Computed values

| compound | symmetry | case | theory | remark | result | expt. |
|---|---|---|---|---|---|---|
| Mo3Al2C | P4132 | Mn substituting for Mo, 1 in 12 | GGA-PBEsol | - | density of states within about 0.4 eV of the Fermi level 0.631 states/eV per atom; spin polarisation near the Fermi level 1.55 %; net spin moment of the cell 2.588 μB; largest spin moment on one atom 2.114 μB | - |
| Nb3AlC | #63 | V_C× defect, calculated in a cell of 30 atoms | GGA-PBEsol | - | density of states within about 0.4 eV of the Fermi level 0.533 states/eV per atom | - |
| Fe5Pt2PdNi2 | #123 | - | EV93 | - | density of states within about 0.2 eV of the Fermi level 0.648 states/eV per atom; spin polarisation near the Fermi level -53.34 %; largest spin moment on one atom 2.888 μB | - |
| ZrCuSi(001) slab | #62 | film thickness 14.4 Å | vdW-DF3-opt2 | doubtful: it includes the strain energy of another functional's geometry | surface energy 2.5 J/m2 | - |
| SrMgAu | #62 | - | DFT-LDA | doubtful: it includes the strain energy of another functional's geometry | formation energy -0.6 eV/atom | - |
| SrAg2Al2(100) slab | #139 | film thickness 8.7 Å | MACE-MPA-0 (machine-learned potential) | - | surface energy 0.8 J/m2 | - |
| Ba2VO4(001) slab | #139 | film thickness 6.6 Å | sX-LDA | doubtful: this k-mesh is coarse for a metal | electron affinity 0.9 eV | - |
| Ca2Mg3Ag | P63/mmc | - | DFT-LDA | - | density of states within about 0.4 eV of the Fermi level 0.623 states/eV per atom | - |
| stannite-type Cu2HgSnSe4 | - | Pb_Sn defect, substituted fraction x = 1/5 | PET-OMat-S (machine-learned potential) | - | substitution energy 0.5 eV | - |
| Sc6C2Bi3(101) slab | #139 | film thickness 8.7 Å | HSE06 hybrid DFT | - | work function 3.1 eV | - |
| Sn3Ge2Se10 | #12 | - | r2SCAN+D3(BJ) | - | calculated band gap 0.4 eV | - |
| NbSi3C4 | #6 | F_i× defect, calculated in a cell of 32 atoms | GGA-PBEsol | - | density of states within about 0.4 eV of the Fermi level 0.205 states/eV per atom | - |
| MgAuF5 | #2 | - | GGA-PBEsol | - | lattice constant a 3.813 Å; lattice constant b 5.049 Å; lattice constant c 5.429 Å | - |
| TaTi2NbAl4 | #139 | - | HISS | - | density of states within about 0.4 eV of the Fermi level 0.419 states/eV per atom | - |
| La2Pd6P(0001) slab | #166 | film thickness 5.7 Å | GGA-PBEsol | - | surface energy 1.1 J/m2 | - |
| Sn7Ge2Si5 | #160 | Al_Ge defect (next to 1 Si and 3 Sn), substituted fraction x = 1/6 | HSE06 hybrid DFT | - | substitution energy 0.5 eV | - |
| Rh2CoAl | - | slab model of the (11-20) surface, approximately 8 Å thick, with Ni on the outermost Al sites | HSE12 | - | density of states within about 0.2 eV of the Fermi level 0.295 states/eV per atom; spin polarisation near the Fermi level -9.42 %; largest spin moment on one atom 2.213 μB | - |
| Mg6ZnAl | #187 | V_Al× defect, vs. pure elements, 48 atoms/cell | SG4 | - | formation energy 0.7 eV | - |
| NaHS | #160 | Sb_S defect, substituted fraction x = 1/12 | HSE06 hybrid DFT | - | calculated widest gap near the Fermi level 2.366 eV; calculated gap between filled and empty levels 0.000 eV; net spin moment of the cell 1 μB; largest spin moment on one atom 0.530 μB | - |
| ilmenite CdTiO3 | - | - | HSE06 hybrid DFT | - | volume 12 Å³/atom | volume = 11.85 Å³/atom (diffraction) |
| CdSiP2 | I-42d | Ta substituting for Cd, 1 in 10 | r2SCAN meta-GGA | - | lattice constant a 5.668 Å; lattice constant c 10.54 Å; mean distance from the doped site to its 4 nearest neighbours 2.434 Å; change in volume per atom -0.338 % | - |
| Ba2CaCu2ZnO6 | P4/mmm | neutral Zn interstitial, 48-atom cell, from the pure elements | vdW-DF2 | doubtful: it includes the strain energy of another functional's geometry | formation energy 0.9 eV | - |
| V3P | #223 | - | r2SCAN meta-GGA | - | density of states within about 0.4 eV of the Fermi level 0.733 states/eV per atom | - |
| Sr4Ir2CoPt | #6 | - | r2SCAN meta-GGA | doubtful: it includes the strain energy of another functional's geometry | energy of mixing from Sr2IrPt and Sr2IrCo in the R3m structure -6.497 meV/atom | - |